Benchmark for LiBa2Cu3O6 (Fmmm)

Volume
- calculated, r²SCAN: 13.79 Å³/atom
- experiment: 14.09 Å³/atom (diffraction)